r2SCAN meta-GGA gives ordered MgSe0.4Te0.6 [No. 119] (-0.8% strain applied along the [001] axis) a unit-cell parameter a of 4.458 Å, a unit-cell edge length c of 30.73 Å, a D_calc of 3.602 g/cm³, a mean nearest-neighbor separation of 2.692 Å, a shortest bond length from Se to its first coordination sphere of 2.603 Å and a first-shell Se bond distance (max.) of 2.612 Å.
HSE06+D3(BJ) predicts that Hg2Te2Se3S [No. 8] (biaxial ε∥ = -0.75%, (001) plane) has a computed Eg of 0.9 eV.
HSE06 hybrid DFT predicts that CaIn4Sb2 [No. 166] has a volume of 28 A^3/atom.
PET-OMat-S (machine-learned potential) gives Sm3CoSn [Pm-3m] a volume of 28 A^3/atom.
HSEsol predicts that K3NaN4Cl2 [No. 8] has a computed Eg of 0.0 eV.
r2SCAN+D3(BJ) gives ZrPb2S3Se3 [No. 156] a volume of 26 A^3/atom.
DFT-LDA predicts that Ra2ZnTeO6 [No. 225] (remark: doubtful) has a directionally averaged hole effective mass (harmonic mean) of 1.652 mₑ.
DFT (PBEsol) predicts that BaAgZnAl2 [No. 44] has a density of states within about 0.2 eV of the Fermi energy of 0.661 states/eV per atom, a Voigt–Reuss–Hill shear modulus of 21.74 GPa, a Hill-averaged Young's modulus of 57.69 GPa, a ħω_p (directional average) of 4.531 eV, a bulk resistivity × MFP, directional mean of 13.38 10⁻¹⁶ Ω m² and a Voigt-Reuss-Hill Poisson ratio ν_VRH of 0.327.
r2SCAN meta-GGA gives HfCoNiSi3 [No. 160] (biaxial ε∥ = +1%, (0001) plane) a relative change in the (0001) interplanar spacing of -0.878 %.
DFT (PBEsol) predicts that SrSnV2O8 [No. 164] (biaxial ε∥ = -4.5%, (11-20) plane) has a frequency of the lowest Γ-point optical mode (negative values denote imaginary frequencies) of -73.71 cm⁻¹, an orientationally averaged electronic relative permittivity εr,∞ of 3.793 and a polarization-averaged long-wavelength refractive index of 1.948.
r2SCAN meta-GGA gives Al7As2Sb5 [R3m] a volume of 28 A^3/atom.
HSE06 hybrid DFT gives Pt2CuAl3 [No. 164] a density of states within about 0.2 eV of the Fermi energy of 0.163 states/eV per atom, a Voigt–Reuss–Hill shear modulus of 64.31 GPa, a Hill-averaged Young's modulus of 171.7 GPa, an elastic constant C11 of 285.6 GPa, an elastic constant C12 of 130.7 GPa and an elastic constant C13 of 103.5 GPa.
LAK predicts that HgCd4Se4Te [No. 44] has a directionally averaged hole effective mass (harmonic mean) of 0.228 mₑ.
vdW-DF-cx gives KAgF2 [No. 194] (biaxial ε∥ = -3%, (11-20) plane) an E(ε) − E(0) of 5.388 meV/atom and an average in-plane stress (tensile positive) of -1.737 GPa.
r2SCAN meta-GGA gives Sr3MgO4 [Cmmm] a formation enthalpy of -2.8 eV atom⁻¹.
DFT (PBEsol) gives rutile-type ruthenia a volume of 10 A^3/atom. Measurements on it find a volume of 10.45 Å³/atom (diffraction).
DFT (PBEsol) gives ordered Mg0.2Cd0.8Se [No. 82] (remark: doubtful) a low-frequency dielectric constant of 10.
r2SCAN+D3(BJ) predicts that Rb2Pd3Se4 [No. 69] (remark: without LO-TO splitting) has a top zone-centre optical mode of 253 cm⁻¹.
r2SCAN+rVV10 predicts that BaLu2O4 [No. 63] has a computed minimum vertical band gap of 3.214 eV.
r2SCAN meta-GGA gives ZrV2S5Se [No. 8] a density of states within about 0.2 eV of the Fermi energy of 0.364 states/eV per atom, a spin polarisation in the vicinity of the Fermi level of 80.48 % and a maximum site-projected spin moment of 1.166 μ_B.
PET-OMat-S (machine-learned potential) predicts that CuAgZnSiTe4 [No. 82] has a frequency of the lowest Γ-point optical mode (negative values denote imaginary frequencies) of 42.02 cm⁻¹.
HSE06 hybrid DFT gives TiTaGaC [No. 164] (biaxial ε∥ = +1.5%, (0001) plane) (remark: without LO-TO splitting) a top zone-centre optical mode of 688 cm⁻¹.
DFT (PBEsol) predicts that ordered FeSn0.5Ge0.5 [No. 225] (constrained to the Fe2AlGe lattice) has a mean nearest-neighbor separation of 2.450 Å and an average distance from the Sn site to its 8 nearest neighbors of 2.450 Å.
AM05 predicts that InCdF3 [No. 221] (constrained to the InZnF3 lattice) has a computed minimum vertical band gap of 3.146 eV.
r2SCAN meta-GGA predicts that Lu2TeSeH2 [P-6m2] (2 + 2 superlattice) has a formation enthalpy of -1.4 eV atom⁻¹.
r2SCAN+D4 predicts that MgCdAt4 [I41/a] has a volume of 44 A^3/atom.
B3LYP predicts that CsRbAuSb [No. 11] has a computed Eg of 1.9 eV.
LDA (VWN) gives NiPt2Co [No. 123] a density of states within about 0.4 eV of the Fermi energy of 1.437 states/eV per atom, a spin polarisation in the vicinity of the Fermi level of -51.60 % and a maximum site-projected spin moment of 1.891 μ_B.
r2SCAN+D3(BJ) predicts that SrMgC2O6 [R-3] (+2% biaxial strain in the (0001) plane) has a volume of 12 A^3/atom.
PBEsol+DMFT predicts that MnPb [P213] has a largest paramagnetic-state d-shell local moment at long times of 3.728 μ_B and a maximum short-time (τ = 0) d-shell moment of 3.820 μ_B.
HSE03 gives InGaAl2N4 [I-42m] (+2.4% biaxial strain in the (001) plane, other dimensions held) a computed minimum vertical band gap of 2.631 eV.
PET-OMat-S (machine-learned potential) gives HfNbSi [No. 46] a volume of 17 A^3/atom.